In experiments on unstrained NiWO4 (P2/c), the volume is 10.65 Å³/atom (diffraction). We ran GGA-PBEsol on monoclinic nickel tungsten oxide (space group P2/c, #13) (+1% (010) biaxial strain) and found that its volume is 10.5 Å³ per atom.

When monoclinic Pd2SeS3 (space group P2_1, #4) (-2.4% (001) biaxial strain) is calculated with r²SCAN+rVV10, the volume is 19.7 Å³ per atom.

We ran r2SCAN meta-GGA on monoclinic In3GaN2As2 (space group Cm, #8) and found that its volume is 19.9 Å³ per atom.

When Y4Co2Sn5 (space group C2/m) (+1% biaxial strain in the (010) plane) is calculated with GGA-PBEsol, the volume is 22.7 Å³ per atom.

We ran GGA-PBEsol on cubic Mo6SnPb (space group Pm-3, #200) (+1.5% (001) biaxial strain) and found that its volume is 16.8 Å³ per atom.

When tetragonal GaAsS4 (space group I-4, #82) is calculated with GGA-PBEsol, the volume is 23.3 Å³ per atom.

We ran r²SCAN+D3(BJ) on monoclinic C2H6Mg (space group P2_1/c, #14) and found that its volume is 8.3 Å³ per atom.

We ran r2SCAN meta-GGA on triclinic Ti2Mo8AlNi (space group P-1, #2) (external pressure of 9 GPa) and found that its volume is 14.6 Å³ per atom.

When cubic CuHf (space group Pm-3m, #221) is calculated with GGA-PBEsol, the volume is 16.3 Å³ per atom.

We ran GGA-PBEsol on BaAg2GeSSe3 (space group Cm) (-1.5% uniaxial strain along [100]) and found that its volume is 24.9 Å³ per atom.

When trigonal Pt3ZrTeSe7 (space group P3m1, #156) is calculated with rev-vdW-DF2, the volume is 22.5 Å³ per atom.

When tetragonal Cd5CrNi2O8 (space group P4/mmm, #123) is calculated with SevenNet-0 (machine-learned potential), the volume is 12.4 Å³ per atom.